crystal & symmetry & case & theory & remark & ω$_{max}$(Γ) [cm-1] & lab value \\
\hline
Zn2HfZrN4 & P2/m & - & HISS+SOC & without LO-TO splitting & 696 & - \\
monoclinic BaSrZr$_{3}$O$_{8}$ & Cm & - & DFT (PBEsol) & without LO-TO splitting & 638 & - \\
C22H15I2O6P & P1 & - & SevenNet-0+D3(BJ) (machine-learned potential) & without LO-TO splitting & 3217 & - \\
P8TeSe11 & P1 & - & MACE-MPA-0+D3(BJ) (machine-learned potential) & without LO-TO splitting & 292 & - \\
tetragonal Ba$_{3}$V$_{2}$O$_{6}$ & I4/mmm & - & MACE-MPA-0 (machine-learned potential) & without LO-TO splitting & 501 & - \\
tetragonal CaLaSeS & P4mm & - & DFT (r2SCAN) & without LO-TO splitting & 263 & - \\
Ta3CrW2C3 & P3m1 & - & DFT (PBEsol) & without LO-TO splitting & 696 & - \\
Sc9Al3N2 & P-3m1 & - & MACE-MPA-0 (machine-learned potential) & without LO-TO splitting & 444 & - \\
tetragonal Pb$_{4}$Ga$_{4}$GeS$_{12}$ & P$\bar{4}$2$_{1}$c & +2.4% (001) biaxial strain & DFT (r2SCAN) & without LO-TO splitting & 392 & - \\
Sc2Pd3Ag & P4mm & - & DFT (PBEsol) & without LO-TO splitting & 222 & - \\
trigonal Ca$_{2}$PbO$_{3}$ & P$\bar{3}$m1 & - & DFT-LDA & without LO-TO splitting & 495 & - \\
rhombohedral Pb$_{2}$Sn$_{2}$CdS$_{5}$ & R3m & - & MACE-MPA-0 (machine-learned potential) & without LO-TO splitting & 232 & - \\
ruthenium & - & -0.8% (0001) biaxial strain & DFT (PBEsol) & without LO-TO splitting & 262 & - \\
orthorhombic PdNiCuIn & Pmmm & - & SevenNet-0 (machine-learned potential) & without LO-TO splitting & 215 & - \\
tetragonal CoPd$_{3}$Ge$_{2}$Si$_{2}$ & P4mm & - & PET-OMat-S (machine-learned potential) & without LO-TO splitting & 395 & - \\
Na2IrBr6 & Fm-3m & - & DFT (PBEsol) & without LO-TO splitting & 241 & - \\
tetragonal MgInSnAs & P4mm & - & DFT (PBEsol) & without LO-TO splitting & 203 & - \\
Ta4Ru & I4/m & - & hybrid DFT (HSE06) & without LO-TO splitting & 204 & - \\
monoclinic Rb$_{3}$KCu$_{2}$Sb$_{2}$ & Pm & - & PET-MAD-S 1.6+D3(BJ) (machine-learned potential) & doubtful: it relaxed to a cell whose proportions differ from the given one's by over 8%; without LO-TO splitting & 249 & - \\
CO2 & Pbcn & -1.5% biaxial strain in the (100) plane & HSE06+D3 & without LO-TO splitting & 2466 & CO2 (alpha-CO2 (cubic), Pa-3): highest zone-centre phonon = 2344 cm⁻¹ (film, 65 K, infrared transmission spectroscopy) \\
cubic magnesium iron hydride & Fm$\bar{3}$m & - & DFT (r2SCAN) & without LO-TO splitting & 1984 & highest zone-centre phonon = 1873 cm⁻¹ (Raman and inelastic neutron scattering) \\
monoclinic C$_{16}$H$_{28}$N$_{2}$S$_{2}$Zn & C2 & - & rVV10 & without LO-TO splitting & 3093 & - \\
orthorhombic MnRhNiGa & Pmmm & - & DFT (PBEsol) & without LO-TO splitting & 270 & - \\
HfV2N & P4/nmm & - & hybrid DFT (HSE06) & without LO-TO splitting & 534 & - \\